Simulation summary

With r2SCAN+SOC, we obtain for a (100)-oriented surface of Cu2CdSiS4 in I-42m (8.1 Å thick film) an ionization energy of 5.75 eV.
Calculations on a (100)-oriented surface of Ba2Au2Sn in Immm (4.8 Å thick film) with HSEsol yield an ionization energy of 2.70 eV.
Calculations on a (11-20)-oriented surface of Cs3RbK2Sb2 in P3m1 (6.1 Å thick film) with DFT-HSE06 yield an ionization energy of 2.00 eV.
With HISS+SOC, we obtain for a (010)-oriented surface of Ba4GeBr4 in C2/m (9.5 Å thick film) an ionization energy of 2.59 eV.
Calculations on substitutional S on the O site in a sheet of Ge2O3 (1 of 18 replaced) with DFT (LDA) (remark: doubtful) yield an ionization energy of 6.05 eV.
Calculations on a (010)-oriented surface of ScBiS2 in C2/c (5.5 Å thick film) with r2SCAN+SOC yield an ionization energy of 4.80 eV.
Calculations on a (110)-oriented surface of MgSO4 in I41/amd (4.7 Å thick film) with r2SCAN+rVV10 yield an ionization energy of 8.26 eV.
Calculations on an isolated sheet of AsS2 with DFT-PBEsol yield an ionization energy of 5.52 eV.
With DFT-PBEsol, we obtain for a (100)-oriented surface of Zn2Ge3O8 in C2/m (14.4 Å thick film) an ionization energy of 6.55 eV.
Calculations on the (010) surface of CsHgFCl2 in P21/m (6.7 Å film) with DFT-PBEsol (remark: doubtful: the cells may differ in a second way, such as a distortion that only some of them made, so their differences needn't come from the stated change) yield an ionization energy of 6.17 eV.
With PBEsol+U, we obtain for a (11-20) slab of V3PO7 (thickness t ≈ 8 Å (ordered-cell indices), Ti substitution at the outermost V sites) an ionization energy of 6.08 eV.
Calculations on a (110)-oriented surface of Cd2ZnSe3 in Cmc21 (12.3 Å thick film) with HSE12 yield an ionization energy of 6.55 eV.
With DFT-r2SCAN, we obtain for the (010) surface of Cd3ZnS3Te in Cm (10.3 Å film) an ionization energy of 5.91 eV.
With DFT (LDA), we obtain for a neutral Te monovacancy (site 2 of 9) in a sheet of Bi3InSb2Te9 (30-atom simulation cell) (remark: doubtful) an ionization energy of 4.79 eV.
Calculations on the (001) surface of Ba3GeO in Pnma (11.2 Å film) with HISS yield an ionization energy of 1.79 eV.
With HISS, we obtain for a (001)-oriented surface of PbO in P212121 (13.0 Å thick film) an ionization energy of 5.53 eV.
With DFT (LDA), we obtain for a (100)-oriented surface of GeSe in Imm2 (11.3 Å thick film) an ionization energy of 5.34 eV. Experiment gives GeSe (orthorhombic layered, Pnma) an ionisation energy of 5.12 eV ((100) face, UPS).
With optB88-vdW, we obtain for an isolated sheet of Y2CBr2 in R-3m (1-layer) an ionization energy of 6.07 eV.
Calculations on an isolated sheet of Ag2BrI in P63mc (3-layer) with DFT (LDA) (remark: doubtful) yield an ionization energy of 6.24 eV.
With DFT-HSE06, we obtain for a (100)-oriented surface of CdZn4O5 in I-4 (7.3 Å thick film) an ionization energy of 6.82 eV.
With HSE12, we obtain for a (010)-oriented surface of In2AlP3 in Cm (12.2 Å thick film) an ionization energy of 5.97 eV.
With DFT (LDA), we obtain for the (001) surface of CsTl2NbTe4 in I-42m (4.5 Å film) an ionization energy of 5.48 eV.
With DFT-r2SCAN, we obtain for the (100) surface of LiMgBN2 in I-4m2 (15.1 Å film) an ionization energy of 4.96 eV.
With DFT-HSE06, we obtain for a (10-11)-oriented surface of Ca2PbBr6 in P-31m (9.0 Å thick film) an ionization energy of 7.58 eV.